Computed values

Compound & Space group & System & experiment & Method & Remark & Result \\
\hline
Na$_{2}$MnSiSe$_{4}$ & P$\bar{4}$ & +1% biaxial strain in the (100) plane, other dimensions held & - & DFT-HSE06 & - & calculated band gap 2.9 eV \\
Ti$_{2}$Al$_{7}$ & Fmmm & - & - & DFT-r2SCAN & - & lattice constant a 5.041 Å; lattice constant b 8.983 Å; lattice constant c 12.63 Å; density 3.306 g/cm³; mean distance to the nearest neighbour 2.596 Å \\
Ta$_{4}$Mo$_{3}$ & C2/m & - & - & EAM (force field) & without LO-TO splitting & top optical phonon 222 cm-1 \\
AgAuCu$_{3}$In & P3m1 & - & - & DFT-r2SCAN & - & energy of formation 0.0 eV/atom \\
ramsdellite titanium(IV) oxide & - & - & - & DFT-HSE06 & - & longest distance from Ti to its first shell of neighbours 2.064 Å \\
Mg$_{4}$SiGeO$_{8}$ & F$\bar{4}$3m & -0.75% biaxial strain in the (001) plane & - & rigid-ion Morse (force field) & - & energy relative to the unstrained cell 1.021 meV/atom; mean in-plane stress, positive in tension -2.204 GPa \\
W$_{2}$MoVTe$_{8}$ & P3m1 & - & - & MS2 & - & net moment 0.1 μB/atom \\
Sc$_{2}$HfIn & P4/mmm & - & - & DFT-HSE06 & - & volume 23 Å³/atom \\
Sc$_{2}$FeIn$_{4}$Sn$_{2}$ & I4/mmm & - & - & DFT-r2SCAN & - & energy of formation -0.2 eV/atom \\
BaSr$_{2}$RuSb$_{2}$O$_{6}$ & P3m1 & - & - & DFT-r2SCAN & - & volume 16 Å³/atom \\
GePbC & Ima2 & at 9 GPa & - & DFT-PBEsol & - & density of states within about 0.2 eV of the Fermi level 0.358 states/eV per atom \\
MnPtCoSn & F$\bar{4}$3m & - & - & DFT-r2SCAN & - & density of states within about 0.2 eV of the Fermi level 0.168 states/eV per atom; mean Fermi velocity 9.980 10⁵ m/s; spin polarisation near the Fermi level 75.90 %; largest spin moment on one atom 3.978 μB \\
Sr4Ni3Sb & Pmm2 & - & - & DFT-r2SCAN & - & volume 28 Å³/atom \\
hexagonal caesium nickel fluoride & P6$_{3}$/mmc & spins alternating (0001) planes & - & PBEsol+U & doubtful: it includes the strain energy of another functional's geometry & energy relative to the ferromagnetic start 6.01 meV per Ni atom \\
As$_{4}$Se$_{2}$S$_{3}$ & C2/c & - & - & DFT (LDA) & doubtful & hole mass (harmonic mean over directions) 0.594 m_e \\
MgHg$_{2}$S$_{3}$ & P$\bar{3}$m1 & on the lattice of MgHg2Se3 & - & PBEsol+D3(BJ) & doubtful: the average over energy may be far from the value at the Fermi level itself, and can even change the other way & density of states within about 0.2 eV of the Fermi level 0.409 states/eV per atom \\
PdAu$_{6}$Al & P4/mmm & - & - & DFT-PBEsol & - & density of states within about 0.4 eV of the Fermi level 0.341 states/eV per atom \\
Ti$_{2}$MnIr$_{2}$PdAl$_{2}$ & P$\bar{4}$m2 & +2.4% biaxial strain in the (001) plane & - & DFT-r2SCAN & - & calculated band gap 0.0 eV \\
C$_{5}$Cl$_{2}$BrI$_{2}$N & P2$_{1}$/c & - & - & DFT (LDA) & without LO-TO splitting & top optical phonon 1526 cm-1 \\
Cu$_{5}$Ge & C2/m & - & - & MS0 & - & density of states within about 0.2 eV of the Fermi level 0.294 states/eV per atom \\
NbMoF$_{6}$ & P4/mmm & - & - & DFT-r2SCAN & - & density of states within about 0.2 eV of the Fermi level 0.270 states/eV per atom; spin polarisation near the Fermi level -100 %; largest spin moment on one atom 2.508 μB \\
In$_{3}$Ga$_{3}$P$_{2}$As$_{4}$ & P3m1 & +2.4% biaxial strain in the (11-20) plane & - & DFT-HSE06 & - & calculated band gap 0.4 eV \\
A15 wolfram & - & - & volume = 16.42 Å³/atom (diffraction) & DFT-PBEsol & - & volume 16 Å³/atom \\
HoSb$_{2}$O$_{4}$I & P4/mmm & - & - & DFT-r2SCAN & - & net moment 0.5 μB/atom \\